PET-MAD-S 1.6 (machine-learned potential) predicts that Ca2Sc2CAs2 (space group P-6m2) (under uniaxial strain of +3.6% in the [0001] direction) has a lowest zone-center optical phonon frequency (negative if imaginary) of 68.45 cm⁻¹. Stillinger-Weber (force field) predicts that Cd5HgSe2Te4 (space group P3m1) has a single-crystal elastic constant C44 of 19.54 GPa, a ν (Hill average) of 0.297, an aggregate compressional wave velocity VP of 3.459 km s⁻¹, an isotropic aggregate VS of 1.859 km s⁻¹ and a ΘD (elastic) of 195.2 K. DFT (PBEsol) gives Al5InN4As2 (space group Cm) (under uniaxial strain of +2.4% in the [001] direction) a density of states within about 0.4 eV of the Fermi energy of 0.043 states/eV per atom, a total energy per atom referenced to zero strain of 1.132 meV per atom and a uniaxial stress σ (positive in tension) of 0.212 GPa. DFT (PBE) predicts that the zinc tin oxide ZnSnO3 (space group P2/c) has an incompressibility of 91 GPa. DFT (PBEsol) predicts that Ni2GaBi intermetallic (space group Pmc21) (under uniaxial strain of +2.4% in the [001] direction) has a V/N of 15.9 Å³ per atom. DFT (PBE) gives Ta3Mn3Sb2 (space group Pmm2) (-2.4% biaxial strain in the (010) plane) a V/N of 16.1 Å³ per atom. DFT (PBE) predicts that Co4GeSi (space group P-6m2) has a V/N of 11.1 Å³ per atom. DFT (PBE) predicts that the tantalum chromium aluminum carbide Ta5Cr3Al2C6 (space group P3m1) (biaxially strained by +3% in the (0001) plane) has a theoretical electronic band gap of 0.00 eV. DFT (r2SCAN) gives the calcium chromium oxide Ca3Cr2O7 (space group Cmc21) a net magnetization of 0.00 μB per atom. MACE-MPA-0 (machine-learned potential) gives the hafnium titanium silicide HfTiSi2 (space group P21/m) (under uniaxial strain of -1.6% in the [001] direction) a total energy per atom referenced to zero strain of 1.997 meV per atom and a uniaxial stress σ (positive in tension) of -2.477 GPa. SCAN predicts that Ti (space group Fm-3m) has a density of states within about 0.2 eV of the Fermi energy of 1.581 states/eV per atom and an average band velocity magnitude at EF of 3.482 10⁵ m/s. DFT (PBEsol) gives the tantalum tungsten molybdenum carbide TaWMo2C4 (space group P-6m2) a cell parameter a of 3.602 angstrom, a cell length c of 8.586 angstrom, a ρ_calc of 10.41 g/cm³, an average nearest-neighbour interatomic distance of 2.080 angstrom, a shortest Mo–neighbor distance in the first coordination shell of 2.080 angstrom and a maximum distance from Mo to its first-shell neighbors of 2.167 angstrom. DFT (LDA) gives InGaPSb (space group P3m1) (biaxially strained by -1.2% in the (0001) plane) a V/N of 25.8 Å³ per atom. Tersoff (force field) predicts that SiGe7 (space group Amm2) (+2% uniaxial strain along [010]) has a V/N of 22.6 Å³ per atom. DFT (PBE) predicts that Ti6GaPb intermetallic (space group P-6m2) (under an applied pressure of 2 GPa) has a V/N of 17.2 Å³ per atom. DFT (PBEsol) gives the magnesium cadmium tin oxide MgCdSn2O6 (space group R3) (under uniaxial strain of +1.5% in the [0001] direction) a theoretical min. direct gap of 1.788 eV. SevenNet-l3i5 (machine-learned potential) gives Mg2CdPAs (space group P3m1) (biaxially strained by -1.2% in the (0001) plane) a total energy per atom referenced to zero strain of 2.074 meV per atom and a ⟨σ∥⟩ (tension positive) of -1.335 GPa. DFT (r2SCAN) gives the tantalum molybdenum carbide Ta5MoC6 (space group C2/m) a density of states within about 0.4 eV of the Fermi energy of 0.333 states/eV per atom. MACE-MPA-0 (machine-learned potential) predicts that Na2ZnSiO4 (space group Pc) (-2.4% biaxial strain in the (001) plane) has a V/N of 12.9 Å³ per atom. In the lab, unstrained Na2ZnSiO4 (Pc) shows a volume of 12.51 Å³/atom (diffraction). DFT (PBEsol) gives an ultrathin sheet of tungsten molybdenum sulfide WMoS4 (+2% in-plane biaxial strain) a theoretical min. direct gap of 1.602 eV. DFT (PBEsol) predicts that the hafnium zirconium titanium nitride Hf3ZrTi2N6 (space group P-1) (biaxially strained by -1.6% in the (001) plane) (remark: doubtful: it relaxed to a cell whose proportions differ from the given one's by over 8%) has a theoretical electronic band gap of 0.00 eV. DFT (r2SCAN) predicts that Cs2PtBr3F3 (space group Fmm2) (remark: doubtful) has an electron effective mass of 0.81 m_e. DFT (r2SCAN) predicts that the calcium cadmium phosphide CaCd2P2 (space group P-3m1) (remark: without LO-TO splitting) has a top zone-centre optical mode of 257 cm⁻¹. DFT (r2SCAN) gives the tantalum niobium vanadium nitride TaNbVN3 (space group P-6m2) (P-6m2-ordered, unlike-pair fraction 14%) (remark: doubtful: it includes the strain energy of another functional's geometry) a heat of formation of -1.32 eV atom⁻¹. PET-MAD-S 1.6 (machine-learned potential) gives PtTa4C4Sn (space group P3m1) (at 4.5 GPa) a V/N of 15.4 Å³ per atom. PBE+D3(BJ) predicts that Sb2P2Se3Te3 (space group Pm) (lattice fixed to that of Sb2As2Se3Te3) has an average nearest-neighbour interatomic distance of 2.606 angstrom and a mean distance between the P site and its first-shell neighbors of 2.551 angstrom. PET-MAD-S 1.6+D3(BJ) (machine-learned potential) gives CuScCl2Br2 (space group Cm) a heat of formation of -1.68 eV atom⁻¹. DFT (PBE) predicts that the iron cobalt fluoride FeCoF4 (space group Cmmm) has a cell parameter a of 6.690 angstrom, a b-axis lattice constant of 6.787 angstrom, a cell length c of 3.243 angstrom, a ρ_calc of 4.302 g/cm³, an average nearest-neighbour interatomic distance of 2.024 angstrom and a shortest Fe–neighbor distance in the first coordination shell of 2.008 angstrom. PBEsol+D3(BJ) gives Sn4S5Se3 (space group P3m1) (remark: doubtful: it includes the strain energy of another functional's geometry) a heat of formation of -0.50 eV atom⁻¹. LAK predicts that hexagonal-diamond Ge (space group P63/mmc) (+2.4% biaxial strain in the (0001) plane) (remark: without LO-TO splitting) has a top zone-centre optical mode of 284 cm⁻¹. Experiment gives unstrained Ge (4-layer polytype, P63/mmc) a highest zone-centre phonon of 299 cm⁻¹ (powder, Raman). DFT (PBE) predicts that hexagonal CrSi2 (biaxially strained by -0.75% in the (0001) plane) has a strain along the (0001) plane normal of 0.399 %. DFT (r2SCAN) gives TiSiO4 (space group P21) a mean distance between the titanium site and the 4 closest atoms of 1.801 angstrom.